BaB2PbO6 [R-3], +3% biaxial strain in the (10-10) plane, other dimensions held by HSE06 → calculated minimum direct band gap 3.671 eV
BaMgLa2O5 [Immm, #71] by TPSSh → calculated minimum direct band gap 3.779 eV
NiAs-type MgSe [P63/mmc] by HSE06 → calculated minimum direct band gap 3.431 eV [expt.: MgSe (zinc blende, F-43m): band gap = 4.05 eV (300 K)]
InAlPAs [R3m] by optB86b-vdW → calculated minimum direct band gap 1.085 eV
uzonite (As4S5), at p = 2 GPa by HSE06+D3(BJ) → calculated minimum direct band gap 2.540 eV
Ba4BiAsO8 [Cmmm, #65] by r2SCANh → calculated minimum direct band gap 3.017 eV
ordered In0.75Ga0.25P0.75As0.25 [Pm, #6], at p = 2 GPa by PBEsol → calculated minimum direct band gap 0.546 eV
BeZnSe2 [P3m1], -3% uniaxial strain along [0001] by HSE06 → calculated minimum direct band gap 3.592 eV
ZrSe3 [P21/m, #11] by r2SCAN+D3(BJ) → calculated minimum direct band gap 0.907 eV
Na2CuAs [Cmcm, #63], [001] axis strained uniaxially by +1% by r2SCANh → calculated minimum direct band gap 1.461 eV, strain energy per atom 0.324 meV per atom, uniaxial stress (tension positive) 0.494 GPa
pyrite-type MgF2 by MS2 → calculated minimum direct band gap 7.578 eV [expt.: MgF2 (P42/mnm): band gap = 12.4 eV (reflectance)]
ScGa5N6 [P3m1, #156], lattice parameters set to ScAl5N6 values by TPSS → calculated minimum direct band gap 2.474 eV
ordered In0.2Al0.8P0.8As0.2 [R3m, #160], [1-100] axis strained uniaxially by -2% by PBEsol → calculated minimum direct band gap 1.845 eV
ordered PbZnS0.5Se1.5 [Pm, #6], lattice parameters set to Pb2Cd2SSe3 values by HSE06 → calculated minimum direct band gap 0.931 eV
Sc3In2YN6 [P2/m, #10] by DD-PBE0 → calculated minimum direct band gap 1.467 eV
layered hexagonal MgMoN2 by QSGW → calculated minimum direct band gap 2.397 eV
CsI [P63/mmc, #194] by LDA → calculated minimum direct band gap 3.612 eV [expt.: CsI (Pm-3m): band gap = 6.2 eV]
CsRbK2ZnP2 [R3m, #160] by M05-2X → calculated minimum direct band gap 3.127 eV
ordered BaGaTa0.5Nb0.5O5 [P-1, #2], (001) biaxial strain, ε = +2.4% by HSE06 → calculated minimum direct band gap 4.706 eV
B2PAs [I-42d, #122] by r2SCAN → calculated minimum direct band gap 1.585 eV
YAgS2 [P3m1, #156] by PBEsol+SOC → calculated minimum direct band gap 2.015 eV
MgAg2SiSe4 [I-4] by HISS → calculated minimum direct band gap 2.797 eV, direction-averaged hole mass mh (harmonic mean) 0.926 m0, Hill-averaged shear modulus GH 16.69 GPa, Young's modulus (Voigt–Reuss–Hill average) 45.31 GPa, elastic tensor component C11 68.81 GPa, elastic tensor component C12 44.46 GPa
Sc2ZnO4 [R3m] by SCAN → calculated minimum direct band gap 3.462 eV
Cs5AgBr4 [I4/mmm, #139] by evGW0@r2SCAN → calculated minimum direct band gap 3.816 eV
B7P2Bi3Sb2 [R3m, #160] by PBEsol0 → calculated minimum direct band gap 1.480 eV
MgCd2BeTe4 [Pm, #6] by r2SCAN+D4 → calculated minimum direct band gap 1.919 eV
Al2O3 [R3m, #160], (10-10) biaxial strain, ε = +2.4% by HSE06 → calculated minimum direct band gap 5.852 eV, strain energy per atom 11.39 meV per atom, mean in-plane stress σ∥ (positive = tensile) 8.333 GPa [expt.: unstrained Al2O3 (α, R-3c): band gap = 8.8 eV (direct)]
Cs2TlPO4 [Imm2, #44] by GW (G0W0 from r2SCAN) → calculated minimum direct band gap 5.706 eV
KIrS2 [R3m, #160], [0001] axis strained uniaxially by +1.5% by evGW@r2SCAN → calculated minimum direct band gap 2.407 eV
ordered Ga0.25Al0.75P0.75Sb0.25 [Cm, #8], -3% strain along the [010] axis, no transverse cell relaxation by HSE06 → calculated minimum direct band gap 0.866 eV, strain energy per atom 9.492 meV per atom, uniaxial stress (tension positive) -4.613 GPa
Lu2YBiO6 [R3, #146] by DSH → calculated minimum direct band gap 5.055 eV
CsNa2Bi [R-3m, #166] by SCAN0 → calculated minimum direct band gap 1.071 eV